First-principles data

Formula  Symmetry  Case  Method  Remark  Result  observed
Cd4HgS4Te  Imm2  -2% biaxial strain parallel to (001)  LDA  -  volume 25.8 Å³ per atom  -
AlSnTe3  P-31m  -  rVV10  -  theoretical band gap 0.15 eV  -
KSrHgP  F-43m  -  r²SCAN  -  energy of formation -0.63 eV per atom  -
CaSc2SnO6  R3  -  SevenNet-0 (machine-learned potential)  -  volume 12.8 Å³ per atom  -
monoclinic zinc molybdate  -  +3% uniaxial deformation along [001], cell otherwise fixed  LC-ωPBE  -  lowest optical phonon at the zone centre (negative if imaginary) 67.86 cm⁻¹  -
AgCaScF6  P3  -  vdW-DF2  -  bulk modulus 91 GPa  -
sulfur trioxide  P2_1/c  +0.75% biaxial strain parallel to (001)  r2SCAN+D3(BJ)  -  longest distance from O to its first shell of neighbours 1.631 Å; strain normal to the (001) plane -0.487 %  -
RbMgAuTe2  Cmme  -  PBEsol  -  shear modulus (Hill average) 6.20 GPa; Young's modulus (Hill average) 16.67 GPa; Poisson's ratio (Hill average) 0.345; longitudinal speed of sound in a polycrystal 2.146 km/s; transverse speed of sound in a polycrystal 1.045 km/s  -
FrCu3S2  P-3m1  -  TM  -  energy of formation -0.42 eV per atom  -
Ti4CuAg  P4/mmm  on the lattice of Ti4AuAg  PBEsol  -  resistivity times mean free path, ρλ (along c) 21.02 10⁻¹⁶ Ω m²  -
LaRu  P63/mmc  -  HSEsol  -  lowest optical phonon at the zone centre (negative if imaginary) 57.84 cm⁻¹  -
BAs  R-3m  -  QSGW  -  theoretical smallest direct gap 3.003 eV  BAs (F-43m): smallest direct gap = 4.12 eV (298 K, ellipsometry)
Sc3S2  R-3m  under uniaxial strain of -1.2% in the [0001] direction  SCAN+rVV10  -  density of states within about 0.2 eV of the Fermi level 0.842 states/eV per atom  -
CsBrF2  R-3m  -1.5% biaxial strain in the (0001) plane  AM05  -  volume 24.4 Å³ per atom  -
Rb2NaCaF6  Fm-3m  -  HSE06  -  energy of formation -2.72 eV per atom  -
Na2WOCl5  I4mm  -  r²SCAN  -  density of states within about 0.2 eV of the Fermi level 0.401 states/eV per atom  -
Mo2H  C2/m  -  N12  -  energy of formation 0.12 eV per atom  -
GaAlN2  Cm  +2.25% uniaxial deformation along [100], cell otherwise fixed  DD-r2SCANH  -  theoretical band gap 4.79 eV  -
1T-platinum disulfide  P-3m1  +1.5% biaxial strain parallel to (10-10)  r2SCAN+D3(BJ)  -  volume 18.9 Å³ per atom  unstrained PtS2 (P-3m1): volume = 18.26 Å³/atom (diffraction)
titanite-type CaGe2O5  C2/c  -3% uniaxial strain along [010], other dimensions held  PBEsol  -  lowest optical phonon at the zone centre (negative if imaginary) 78.21 cm⁻¹; mean electronic relative permittivity 3.852; long-wavelength refractive index (mean over directions) 1.963  -
AlB2P2As  Imm2  at 2.5 gigapascals  PBEsol+SOC  doubtful: the gap is so narrow that the bands may be crossed or inverted  theoretical band gap 0.07 eV  -
TaTi2Al4  I4/mmm  -  PBEsol  -  resistivity at 300 K 37.4 μΩ cm  -
TaNb2V2N5  P3m1  -  SevenNet-l3i5 (machine-learned potential)  -  volume 10.5 Å³ per atom  -
Au3Ag4  Immm  +3.6% uniaxial deformation along [010], cell otherwise fixed  MACE-MPA-0 (machine-learned potential)  -  lowest optical phonon at the zone centre (negative if imaginary) 27.21 cm⁻¹  -